Calculations on HoPdGa2 (space group Cmcm) with r2SCAN meta-GGA yield a bulk modulus B$_0$ of 110 GPa.

Calculations on Hf4N5H2 (space group P-3m1) with DFT (PBEsol) yield a bulk modulus B$_0$ of 109 GPa.

Calculations on Sr$_{12}$GdBi$_{10}$Cu$_{12}$ScS$_{36}$ (space group #6) with r2SCAN meta-GGA yield a bulk modulus B$_0$ of 51 GPa.

With r2SCAN meta-GGA, we obtain for Na$_2$CuSbS$_4$ (space group #82) a bulk modulus B$_0$ of 32 GPa.

With r2SCAN+rVV10, we obtain for Pb$_4$BiMn$_5$Te$_{10}$ (space group #12) a bulk modulus B$_0$ of 51 GPa.

With r2SCAN meta-GGA, we obtain for SrSO$_4$ (space group #63) a bulk modulus B$_0$ of 58 GPa. As measured, SrSO4 (Pnma) has a bulk modulus of 61 GPa (synchrotron powder XRD in a diamond anvil cell).

With r2SCAN meta-GGA, we obtain for half-Heusler NbRuSb (space group F-43m) a bulk modulus B$_0$ of 182 GPa.

With DFT-LDA, we obtain for rock-salt GaN (space group Fm-3m) a bulk modulus B$_0$ of 250 GPa. Experimentally, it has a bulk modulus of 208 GPa (rock salt, high-pressure phase, bulk sample, high-pressure X-ray diffraction).